We ran r2SCAN meta-GGA on wurtzite AlAs in P63mc and found that its bulk modulus is 77 GPa. As measured, AlAs (zincblende, F-43m) has a bulk modulus of 77 GPa.

We ran DFT (PBEsol) on zinc-blende CdO (+0.75% equibiaxial strain in (001)) (remark: without LO-TO splitting) and found that its ω_max(Γ) is 339 cm-1. When unstrained CdO (rocksalt, Fm-3m) is measured, the highest zone-centre phonon is 262 cm⁻¹ (infrared measurements).

When MgZn in P63/mmc is calculated with DFT (PBE), the density of states N(E) averaged over approximately EF ± 0.4 eV is 0.334 states/eV per atom.

When ordered AlSeCl0.5Br0.5 in Pmm2 is calculated with PBEsol+D3(BJ) (remark: doubtful), the hole conductivity effective mass (directional harmonic mean) is 0.453 m_0.